Calculated properties

We ran DFT (LDA) on a neutral Y vacancy in xenotime YPO4 (space group I41/amd) (36-atom cell) and found that its total spin moment per cell is 3 Bohr magnetons and its highest spin magnetic moment among all atomic sites is 0.427 Bohr magnetons.
When ellisite (Tl3AsS3) is calculated with DFT-PBE, the volume per atom is 29.1 Å³/atom. Measurements on Tl3AsS3 (R3m) find a volume of 26.41 Å³/atom (diffraction).
When a neutral missing Ta atom in TaMoS3Te (space group P3m1) (periodic cell with 24 atoms) is calculated with PBE+D3(BJ), the electronic DOS in a window of about ±0.4 eV centered on the Fermi energy is 0.387 states/eV per atom.
We ran rVV10 on the (11-20) surface of Si2GeSn (space group P3m1) (4.1 Å film, hydrogen-capped) and found that its calculated lowest direct bandgap is 2.995 eV.
When TaNbTe5Se3 (space group P1) is calculated with DFT-PBE, the electronic DOS in a window of about ±0.4 eV centered on the Fermi energy is 0.321 states/eV per atom.
We ran DFT-PBE on the (001) nickel oxide surface (space group Fm-3m) (12.6 Å slab) (remark: not the ground state) and found that its net magnetic moment μ is 0.81 μB per atom.
When the (010) surface of Al2PSb (space group Cm) (8.3 Å film) is calculated with HSE06@PBE, the calculated lowest direct bandgap is 1.870 eV.
When an atomically thin sheet of Al2SeS is calculated with DFT-HSE06, the ionization potential is 6.59 eV.
When Nb incorporated on the Os sublattice in marcasite-type osmium diantimonide (1-in-8 replacement) is calculated with DFT-r2SCAN, the substitution energy is 0.68 eV.
We ran DFT-PBEsol on GeSi2C2Sn (space group P3m1) and found that its cell parameter a is 3.481 Å and its lattice constant c is 8.814 Å.
We ran DFT-r2SCAN on titanium orthosilicate (space group I4_1md) (remark: doubtful: the cell and its end members may not have kept one structure) and found that its formation energy referenced to the P42/mnm phases of TiO2 and SiO2 is 86.30 meV per atom.
When N incorporated on the O sublattice (2-fold site) in Sr2HfZrO6 (space group I4/m) (1-in-18 replacement) is calculated with r²SCAN+D3(BJ), the substitution energy is 5.78 eV.
When Ag (space group Fm-3m) is calculated with WC, the volume per atom is 17.0 Å³/atom. In experiments on it, the volume is 17.05 Å³/atom (293 K, diffraction).
We ran revPBE on the (010) surface of TiNbAl4 (space group Amm2) (3.9 Å film) and found that its work function is 3.70 eV.
We ran DFT-PBE on the (001) surface of Co2Cu2Al (space group I4/mmm) (21.9 Å film) and found that its calculated E_g is 0.00 eV.
We ran vdW-DF2 on HfTiGe2 (space group Amm2) and found that its calculated E_g is 0.00 eV.